DFT results

ScIn6GaO12 [R3]
functional: GGA-PBEsol
volume per atom: 12 Å³/atom

CoCu [P6̄m2, #187]
functional: SevenNet-0 (machine-learned potential)
volume per atom: 11 Å³/atom

MgLu [P-6m2]
functional: GGA-PBEsol
volume per atom: 26 Å³/atom
observed: MgLu (Pm-3m): volume 25.33 Å³/atom (diffraction)

MnAu₂ [I4/mmm, #139]
functional: PET-OMat-S (machine-learned potential)
volume per atom: 17 Å³/atom

TaVO₅ [P2/m, #10]
functional: GGA-PBE
volume per atom: 16 Å³/atom
observed: TaVO5 (Pnma): volume 16.19 Å³/atom (diffraction)

TiGe₂ [Immm, #71]
functional: GGA-PBEsol
volume per atom: 16 Å³/atom
observed: TiGe2 (Fddd): volume 15.97 Å³/atom (diffraction)

Cs₅RbAu₂Ge₈ [Pm, #6]
functional: LDA
volume per atom: 33 Å³/atom

CoRu₂Si₆ [Immm, #71]
functional: GGA-PBEsol
volume per atom: 14 Å³/atom

HfSi2N4 [Pm]
functional: GFN1-xTB (tight binding)
volume per atom: 13 Å³/atom

MgZnO2 [P-4m2]
functional: SevenNet-0 (machine-learned potential)
volume per atom: 12 Å³/atom

Cu₄Cd₂Sn₂Te₇S [Cm, #8]
functional: GGA-PBEsol
volume per atom: 28 Å³/atom

Hf₄CN₃ [Pm3̄m, #221]
functional: CHGNet 0.3.0 (machine-learned potential)
volume per atom: 12 Å³/atom